Ga2LuAlO6 in R3, rhombohedral, uniaxial strain ε = +2% along [0001] by r2SCAN meta-GGA → electron effective mass 0.32 electron masses
cotunnite hafnium dioxide in Pnma, orthorhombic, -2% (010) biaxial strain by DFT (PBE) → volume 10 Å³ per atom; vs experimental value: unstrained HfO2 (P21/c): volume 11.53 Å³/atom (diffraction)
NiFePBr, sheet, in-plane uniaxial ε = +0.8%, ⊥ shortest lattice translation by DFT (PBEsol) → density of states within about 0.2 eV of the Fermi level 0.632 states/eV per atom, energy relative to the unstrained cell 0.443 meV/atom, uniaxial stress, positive in tension 0.506 N/m
Ba2ZrHfO6 in Fm-3m, cubic by rev-vdW-DF2 (remark: doubtful) → hole mass (harmonic mean over directions) 1.145 m_e
Ag5Ti2F13 in C2/m, monoclinic by DFT (PBE) → volume 14 Å³ per atom
Ge5SiN8 in Pm, +2.25% uniaxial strain along [010], other dimensions held by HSE06@PBE → computed band gap 3.4 eV
CdZn3S3Te in P3m1 by PET-OMAD-S (machine-learned potential) → volume 23 Å³ per atom
MoN in P63/mmc by PET-OMAD-S (machine-learned potential) (remark: without LO-TO splitting) → highest zone-center phonon 618 cm⁻¹